Formula	Space group	System	expt.	Theory	Remark	Result
ZnPtSb	F-43m	-	-	hybrid DFT (HSE06)	-	bulk modulus B 120 GPa
AuInTe2	P1	-1.6% biaxial strain parallel to (001)	-	hybrid DFT (HSE06)	-	calculated Eg (direct) 1.824 eV; strain-induced change in total energy 2.842 meV atom⁻¹; mean in-plane stress σ∥ (positive = tensile) -0.889 GPa
wurtzite SiC	-	-	SiC (3C (zinc blende), F-43m): highest zone-centre phonon = 797.5 cm⁻¹ (292 K, FTIR reflectance)	DFT (r2SCAN)	without LO-TO splitting	top zone-centre optical mode 848 1/cm
Pb4SSe2Te	P4/mmm	(001) in-plane biaxial strain of +1%, no out-of-plane cell relaxation	-	DFT (r2SCAN)	without LO-TO splitting	top zone-centre optical mode 180 1/cm
NaO2Cl	C2/c	-0.5% uniaxial deformation along [001]	-	r²SCAN+D3(BJ)	-	static dielectric constant 4.4
3R-TaS2	R3m	-3% uniaxial deformation along [0001], cell otherwise fixed	-	optB88-vdW	-	lowest optical phonon frequency at Γ (imaginary shown as negative) 226.2 1/cm
CdAl2GeSbAs3	Cm	-	-	GW (G0W0 from HSE06)	-	calculated energy gap 1.63 eV
Hf2MnPd	Fm-3m	-	-	DFT (LDA)	-	cell volume per atom 15.9 Å^3/atom
NaBaSeF	P4/nmm	-	-	DFT-PBEsol	-	lowest optical phonon frequency at Γ (imaginary shown as negative) 63.57 1/cm; direction-averaged optical dielectric constant 4.174; directionally averaged long-wavelength refractive index 2.043
C6Br4O6Ru2	C2/m	at a pressure of 0.5 GPa	-	HSE06+D3(BJ)	-	lowest optical phonon frequency at Γ (imaginary shown as negative) 33.67 1/cm
HfCrPt4	Pmmm	-	-	PET-OMat-S (machine-learned potential)	not the ground state	ΔHf -0.60 eV/atom
LaFe2In2B	P4/mmm	-	-	SOGGA	-	ΔHf -0.19 eV/atom
MgZn7S4O4	Cm	-	-	r²SCAN+D4	-	direction-averaged optical dielectric constant 4.881; directionally averaged long-wavelength refractive index 2.209
Pb4MgSe2Te3	R3m	-	-	DFT (r2SCAN)	-	cell volume per atom 30.9 Å^3/atom
Y2HfNiCu2Al3	Amm2	-	-	DFT-PBEsol	without LO-TO splitting	top zone-centre optical mode 315 1/cm
Rb2AgBi	Cmcm	-	-	DFT-PBEsol	doubtful	static dielectric constant 13.1
Ca2CdO3	Immm	-	-	DFT (LDA)	-	cell volume per atom 13.8 Å^3/atom
NiPdAg4	Pmmm	-	-	DFT (r2SCAN)	-	cell volume per atom 15.7 Å^3/atom
PdPtAs4	P2_1/c	-	-	DFT-PBEsol	-	bulk modulus B 142 GPa
Ba2AuIn3	Cm	+3% biaxial strain parallel to (001)	-	DFT-PBEsol	without LO-TO splitting	top zone-centre optical mode 125 1/cm
SnBr2	C2/m	constrained to the SnCl2 lattice	unstrained SnBr2 (Pnma): band gap = 3.4 eV (powder, 300 K, diffuse reflectance)	hybrid DFT (HSE06)	-	calculated energy gap 1.88 eV
CaMgSeS	Amm2	-3.6% uniaxial deformation along [010]	-	hybrid DFT (HSE06)	-	cell volume per atom 23.5 Å^3/atom
Ag2SiTe3	Cm	-	-	DFT (r2SCAN)	-	calculated energy gap 0.00 eV
HfZr2TiO8	I-42m	(001) in-plane biaxial strain of +2%, no out-of-plane cell relaxation	-	DFT (r2SCAN)	-	calculated Eg (direct) 3.930 eV
Ti4N3	R-3m	-	-	r²SCAN+SOC	doubtful: it includes the strain energy of another functional's geometry	ΔHf -1.76 eV/atom
CdHgZn2Te4	I-4	-	-	hybrid DFT (HSE06)	-	ΔHf -0.53 eV/atom
Ca3AlGa2Si2TaO14	C2	-	-	DFT (LDA)	doubtful: it includes the strain energy of another functional's geometry	Ca3Ga3Si2TaO14–Ca3Al3Si2TaO14 mixing energy (P321 endmembers as reference) 0.376 meV atom⁻¹
AlYSn2	I4/mmm	on the lattice of MgYSn2	-	DFT-PBEsol	-	lowest optical phonon frequency at Γ (imaginary shown as negative) 73.14 1/cm; 300 K lattice-scattering resistivity in the basal plane 17.18 μΩ cm; phonon contribution to the c-axis resistivity at 300 K 24.34 μΩ cm; electron-phonon coupling constant λ 0.511; average distance an electron travels between collisions at 300 K 7.900 nm
HfRh2Cu	P4/mmm	-	-	r²SCAN+SOC	-	DOS within ~0.2 eV of EF 0.826 states/eV per atom
TaZr3C2N2	P-6m2	-	-	hybrid DFT (HSE06)	-	DOS within ~0.2 eV of EF 0.312 states/eV per atom
TiNbRu	I4mm	-	-	DFT (r2SCAN)	-	DOS within ~0.2 eV of EF 0.374 states/eV per atom; mean carrier speed at the Fermi energy 5.997 10⁵ m/s
AlNbO4	F-43m	constrained to the GaNbO4 lattice	-	DSH	-	calculated energy gap 9.34 eV